Within DFT (PBEsol), tetragonal C2 Ca1 [I4/mmm] (at a pressure of 2 GPa) is found to have a lattice constant a of 3.776 Å, a c-axis lattice parameter of 6.308 Å, a mass density of 2.367 g/cm³, an average nearest-neighbor distance of 1.681 Å, a shortest C–X distance (X in the first shell) of 1.260 Å and a first-shell C bond distance (max.) of 1.260 Å. Experiment gives C2 Ca1 (I4/mmm) at ambient pressure a = 3.88 Å and a density of 2.22 g/cm³ (specific gravity). Within MACE-MPA-0 (machine-learned potential), tetragonal Cu4 Hg5 Mn1 [P4/mmm] is found to have a volume per atom of 17 Å³/atom. Within DFT (PBEsol), ThSi2-type BaGe2 is found to have a volume per atom of 27 Å³/atom. When it is measured, the volume is 27.76 Å³/atom (diffraction). monoclinic F2 H4 Mn1 O2 [C2/m] was studied in hybrid DFT (HSE06), where its magnetic moment per atom equals 0.6 μ_B/atom. hexagonal In2 Ir1 Mg4 Pt1 [P-6m2] was studied in vdW-DF3-opt1, where its DOS within ~0.2 eV of EF equals 0.512 states/eV per atom. Within rev-vdW-DF2, CdB2O4 [I4/m] is found to have a CBM effective mass of 0.61 m0. Within PET-OMat-S (machine-learned potential), monoclinic ordered SrAuIn0.5Ga2.5 [C2] is found to have a volume per atom of 23 Å³/atom. Nb2Co3NiSi4 [P-4m2] was studied in PET-OMat-S (machine-learned potential) (remark: without LO-TO splitting), where its maximum zone-center phonon frequency (no LO-TO splitting) equals 528 cm⁻¹. epsilon-Bi2O3 [Pccn] was studied in r2SCAN+D3(BJ), where its hole effective mass (harmonic mean over directions) equals 0.852 m0. tetragonal C4 Co1 Fe1 Mn2 [I-4] (uniaxial strain ε = -2.4% along [001]) was studied in DFT (r2SCAN), where its DOS within ~0.2 eV of EF equals 0.609 states/eV per atom, its spin polarisation in the vicinity of the Fermi level equals 3.31 % and its largest local spin magnetic moment μ_spin equals 1.458 Bohr magnetons. Within DFT (PBEsol), monoclinic ordered Sc0.5Al0.25Ga0.25N [Pm] (at a pressure of 5 GPa) is found to have a theoretical Eg^dir of 1.667 eV. D022 TaAl3 [I4/mmm] was studied in LAK, where its DOS within ~0.2 eV of EF equals 0.154 states/eV per atom and its mean carrier speed at the Fermi energy equals 3.522 10⁵ m/s. Within DFT (PBEsol), tetragonal Al2 Au1 Li1 Se4 [I-42m] is found to have a volume per atom of 23 Å³/atom. Within DFT (r2SCAN), orthorhombic Cr1 Hf2 Mn1 Zr2 [Cmcm] (in the unit cell of Zr2CrTi2Mn) is found to have a theoretical band gap of 0.0 eV. Within MS-PBEl, cubic Mo1 Ni7 [Fm-3m] (remark: doubtful) is found to have a volume per atom of 11 Å³/atom. Within DFT (PBEsol), tetragonal Mn1 Ni12 Pt3 [P4/mmm] is found to have a theoretical band gap of 0.0 eV.